Computed values

1. Ti5Co (space group P63/mmc), (10-10) surface, 4.7 Å film: PBEsol work function 3.9 eV
2. cubic spinel Ge$_{3}$N$_{4}$: PET-MAD-S 1.6 (machine-learned potential) volume 10 Å³/atom
3. HfSe (space group P63/mmc), neutral Hf vacancy, 36-atom cell, Se-rich: HSE06 (remark: doubtful: it includes the strain energy of another functional's geometry) defect formation energy -1.6 eV
4. LaPd4Sn6 (space group I-42m), (001) surface, 5.0 Å film: r2SCAN mean distance to the nearest neighbour 2.759 Å, distance between the film's outermost nuclei 3.999 Å, shortest distance between two atoms 2.688 Å
5. diamond (C), substitutional antimony impurity (Sb$_{\mathrm{C}}$), 1 in 32: PET-MAD-S 1.6 (machine-learned potential) substitution energy 11.9 eV
6. intermetallic HfCu$_{2}$In, (110)-oriented slab, about 9 Å thick, with Au for the outermost Cu: HISS calculated band gap 0.0 eV
7. cadmium mercury zinc telluride (Cd$_{3}$HgZn$_{2}$Te$_{6}$) (space group P3m1): PBEsol calculated widest gap near the Fermi level 0.249 eV, calculated gap between filled and empty levels 0.249 eV
8. intermetallic TiW$_{2}$ (space group I4/mmm), (101) surface, 11.9 Å film: MACE-MPA-0 (machine-learned potential) surface energy 3.2 J/m2
9. intermetallic Fe$_{7}$Co (space group Fmmm), (110) surface, 4.0 Å film: r2SCAN surface energy 2.4 J/m2
10. Cu$_{2}$HgSiS$_{3}$Te (space group Cm), antimony atom occupying a silicon lattice site (Sb$_{\mathrm{Si}}$), 1 in 4: r2SCAN lattice constant a 8.013 Å, lattice constant b 7.997 Å, lattice constant c 6.762 Å, mean distance from the doped site to its 3 nearest neighbours 2.577 Å, change in volume per atom 2.679 %
11. zirconium indium bismuth antimonide (Zr$_{12}$In$_{2}$BiSb) (space group Fm$\bar{3}$): PET-OMAD-S (machine-learned potential) transverse speed of sound in a polycrystal 2.111 km/s, elastic Debye temperature 253.1 K
12. D8m V$_{5}$Si$_{3}$: PET-OMAD-S (machine-learned potential) volume 13 Å³/atom; vs measured: volume 13.21 Å³/atom (diffraction)
13. antifluorite Rb$_{2}$O, (110) surface, 19.0 Å film: r2SCAN+SOC calculated smallest direct gap 1.250 eV
14. In5Ga3As8 (space group Pm): HSE06 calculated widest gap near the Fermi level 0.529 eV, calculated gap between filled and empty levels 0.529 eV
15. intermetallic AuCu$_{2}$ (space group P6$_{3}$/mmc): PBEsol density of states within about 0.4 eV of the Fermi level 0.325 states/eV per atom
16. Ti$_{2}$CSb (space group R$\bar{3}$m): HSEsol density of states within about 0.4 eV of the Fermi level 0.622 states/eV per atom